Simulation summary

Calculations on Li17Ag3Sn6 (P31m) with r2SCAN+rVV10 yield an atomic volume of 18 Å³ per atom. As measured, Li17Ag3Sn6 (P31m) has a volume of 18.43 Å³/atom (223 K, diffraction).